Calculated properties

Task: estimate the r2SCAN result for Li5NBr2 (Immm) (+3.38% shear deformation between [010] and [100]).
Answer: total energy per atom referenced to zero strain 1.504 meV atom⁻¹ and τ 0.830 GPa

Q: What does HSE06 give for Mg2TiAl (F222)?
A: The calculated band-gap energy is 0.00 eV.

Task: estimate the M06-SX result for AgTlTe (P-6m2) (remark: doubtful: it includes the strain energy of another functional's geometry).
Answer: total energy with respect to the Pnma structure 54.02 meV atom⁻¹

Q: What does r2SCAN give for Fe3CoNi2 (P4/mmm)?
A: The lowest optical-branch frequency at the BZ center (negative for an imaginary mode) is 76.24 cm^-1.

Task: estimate the r2SCAN+rVV10 result for ilmenite nickel titanate (R-3) (-1.5% strain along the [0001] axis, no transverse cell relaxation) (remark: not the ground state).
Answer: magnetic moment per atom 0.40 Bohr magnetons per atom
Experiment gives unstrained NiTiO3 (R-3) a saturation moment per atom of 0.446 μB (in a saturating field, 1.5 K, pulsed-field magnetisation).

Q: What does PBEsol give for AgMg2GaO4 (I-42m)?
A: The electron effective mass is 0.27 m₀.

Q: What does HSE06 give for pyrite-type silica (Pa-3) (under 1.5 GPa) (remark: without LO-TO splitting)?
A: The highest Γ-point phonon frequency is 847 cm^-1.
As measured, SiO2 (rutile (stishovite), P42/mnm) at ambient pressure has a highest zone-centre phonon of 967 cm⁻¹ (Raman scattering).

Q: What does MS1 give for Cs2VI3F (Immm) (+3% strain along the [010] axis, no transverse cell relaxation)?
A: The largest atomic spin magnetic moment is 2.696 μB.

Q: What does MEAM (force field) give for AlN (R3m) (-1.6% uniaxial strain along [0001])?
A: The total energy per atom referenced to zero strain is 2.068 meV atom⁻¹ and the stress along the uniaxial loading direction (positive for tension) is -3.915 GPa.

Task: estimate the MACE-MPA-0 (machine-learned potential) result for SnGe5Si2 (Amm2).
Answer: lowest optical-branch frequency at the BZ center (negative for an imaginary mode) 60.53 cm^-1

Task: estimate the optPBE-vdW result for AuAgIn4 (P4/mmm).
Answer: electronic DOS in a window of about ±0.2 eV centered on the Fermi energy 0.371 states/eV per atom

Q: What does PBEsol give for NaAgCdS2 (P3m1)?
A: The enthalpy of formation is -0.60 eV/atom.